DFT results

1. SnZnO2 (P21/m, no. 11), at 9 GPa: PBE+D3(BJ) volume 13.3 Å³ per atom
2. SnK2GeCl6 (P4/mmm, no. 123): PET-OMAD-S (machine-learned potential) volume 30.2 Å³ per atom
3. AlGa3O6 (Cm), -0.75% biaxial strain in the (001) plane: optB88-vdW theoretical smallest direct gap 2.829 eV [lab value: Al0.5Ga1.5O3 (alloy, monoclinic beta, C2/m): band gap = 5.15 eV (film, XPS energy loss onset)]
4. Ba2TiMoO6 (P4/mmm): LAK density of states within about 0.2 eV of the Fermi level 0.258 states/eV per atom
5. Al3PAsSb (P3m1, no. 156): DFT (PBE) formation energy -0.37 eV per atom
6. La3ScBr3 (Pm-3m): PET-OMat-S (machine-learned potential) shear modulus (Hill average) 18.08 GPa, Young's modulus (Hill average) 46.16 GPa, elastic constant C11 70.12 GPa, elastic constant C12 16.62 GPa, elastic constant C44 13.84 GPa, Poisson's ratio (Hill average) 0.277
7. monoclinic copper germanium sulfide: hybrid DFT (HSE06) theoretical band gap 0.91 eV [lab value: band gap = 1.59 eV (exciton photoluminescence)]
8. Sn3Sr2BaO9 (P4/mmm, no. 123), [110] axis strained uniaxially by +1.6%: DFT (r2SCAN) lattice constant a 4.114 Å, lattice constant c 12.23 Å, density 6.522 g/cm³, mean distance to the nearest neighbour 2.209 Å, shortest distance from Sr to its first shell of neighbours 2.869 Å, longest distance from Sr to its first shell of neighbours 2.938 Å
9. Ba2MgOsO6 (Fm-3m), at 3 GPa: DFT (PBEsol) volume 12.6 Å³ per atom
10. TaScB2 (Pmn21, no. 31), uniaxial strain ∥ [010]: +1.5%, transverse dimensions constant: DFT (LDA) density of states within about 0.2 eV of the Fermi level 0.527 states/eV per atom
11. CaCdSnH2 (P3m1): HSEsol theoretical band gap 0.00 eV
12. Bi2S3, sheet: LDA (VWN) mean electron effective mass 0.24 electron masses
13. Ge2SnSiO8 (Pmmm, no. 47): r²SCAN+rVV10 (remark: doubtful: it includes the strain energy of another functional's geometry) formation energy -2.08 eV per atom
14. Ta2NbW3 (Cmmm), -1% biaxial strain in the (001) plane: DFT (PBEsol) volume 16.3 Å³ per atom
15. Cd2Y2KCsN4 (I-42m, no. 121), -0.8% (001) biaxial strain: DFT (PBEsol) theoretical smallest direct gap 1.153 eV
16. cerium (P63/mmc, no. 194): DFT (PBEsol) theoretical band gap 0.00 eV [lab value: Ce (γ, cubic): band gap = 0 eV (metallic, no gap)]
17. strontium gallate (Cc, no. 9): DFT (PBEsol) theoretical smallest direct gap 2.935 eV
18. GeSi11 (P3m1, no. 156): DFT (LDA) theoretical smallest direct gap 1.266 eV
19. MgZnSiGeO6 (R3), +1% uniaxial strain along [0001], other dimensions held: RPBE theoretical smallest direct gap 3.531 eV
20. GaInSSe (P-6m2, no. 187): PBE+D3(BJ) elastic constant C13 12.38 GPa, elastic constant C33 34.22 GPa, elastic constant C44 8.66 GPa, Poisson's ratio (Hill average) 0.269
21. MnHgTe2 (R3m): LAK (remark: not the ground state) largest spin moment on one atom 4.387 μB
22. Pd3Ni3GeSi2 (P-6), -2% biaxial strain in the (0001) plane: SevenNet-0 (machine-learned potential) volume 12.9 Å³ per atom
23. Zn2Ta (Fd-3m, no. 227), uniaxial strain ∥ [111]: +1%, transverse dimensions constant: LDA (VWN) density of states at the Fermi level 0.397 states/eV per atom
24. Al3CuAg (P3m1, no. 156): DFT (PBEsol) density of states within about 0.2 eV of the Fermi level 0.289 states/eV per atom, Drude plasma energy (mean over directions) 6.046 eV, Drude plasma energy (in the basal plane) 6.225 eV, Drude plasma energy (along c) 5.672 eV, resistivity times mean free path, ρλ (mean over directions) 12.80 10⁻¹⁶ Ω m², resistivity times mean free path, ρλ (in the basal plane) 12.39 10⁻¹⁶ Ω m²